{"formula": "cubic AlAs", "case": "+1.5% equibiaxial strain in (001)", "xc": "HSE06@PBE", "theoretical lowest direct band-gap energy E_dir [eV]": 2.542, "observed": "unstrained AlAs (F-43m): smallest direct gap 3.13 eV"}
{"formula": "Zr3Si3N8", "sg": "R3", "case": "+0.5% uniaxial strain along [0001]", "xc": "PBE0@PBE", "theoretical lowest direct band-gap energy E_dir [eV]": 4.469}
{"formula": "ordered Cd₀.₅Hg₀.₅Te", "sg": "#156", "case": "at a pressure of 4 GPa", "xc": "DFT-PBE", "remark": "doubtful: the gap is so narrow that the bands may be crossed or inverted", "theoretical lowest direct band-gap energy E_dir [eV]": 0.091}
{"formula": "α-AlAsO₄", "xc": "HSE06@PBE", "theoretical lowest direct band-gap energy E_dir [eV]": 5.874}
{"formula": "FK", "sg": "#225", "xc": "B3LYP", "theoretical lowest direct band-gap energy E_dir [eV]": 8.479, "observed": "band gap 10.8 eV (rock salt, mostly low-temperature values)"}
{"formula": "As₅K₃O₉", "sg": "#157", "xc": "HSE06@PBE", "theoretical lowest direct band-gap energy E_dir [eV]": 4.146}
{"formula": "CaZn3O4", "sg": "I-42m", "xc": "DFT-r2SCAN", "theoretical lowest direct band-gap energy E_dir [eV]": 1.915}
{"formula": "W2Se3Te", "case": "sheet", "xc": "DFT (LDA)", "theoretical lowest direct band-gap energy E_dir [eV]": 1.391}
{"formula": "2H-MoTe2", "sg": "P63/mmc", "case": "at 1 GPa", "xc": "GW (G0W0 from PBE)", "theoretical lowest direct band-gap energy E_dir [eV]": 1.371, "observed": "MoTe2 (P63/mmc) at ambient pressure: smallest direct gap 1.03 eV (room-temperature photoluminescence)"}
{"formula": "GeS", "case": "two-dimensional crystal", "xc": "GLLB-SC", "theoretical lowest direct band-gap energy E_dir [eV]": 2.461}
{"formula": "Al₂O₆SrZr", "sg": "#155", "xc": "DFT-PBEsol", "theoretical lowest direct band-gap energy E_dir [eV]": 3.597}
{"formula": "Al₆As₂PSb₃", "sg": "#8", "case": "under +1.5% shear between [100] and [010]", "xc": "HSE06@PBE", "theoretical lowest direct band-gap energy E_dir [eV]": 1.024}